First-principles data

r2SCAN+U gives FeO in C2/c, #15 a volume per atom of 10 A^3/atom. Experimentally, FeO (R-3m) has a volume of 10.05 Å³/atom (10 K, diffraction).